{"compound": "Li2SrS2", "space_group": "P-3m1", "method": "mBEEF", "volume [Å³/atom]": 20.3}
{"compound": "M-YTaO4", "space_group": "No. 15", "system": "pressurized to 1.5 GPa", "lab value": "YTaO4 (P2/c) at ambient pressure: volume 12.25 Å³/atom (diffraction)", "method": "hybrid DFT (HSE06)", "volume [Å³/atom]": 12.1}
{"compound": "Heusler Co2FeSn", "space_group": "No. 225", "method": "DFT (PBEsol)", "volume [Å³/atom]": 12.9}
{"compound": "ZrTi2AlB", "space_group": "No. 123", "method": "DFT (PBEsol)", "volume [Å³/atom]": 16.5}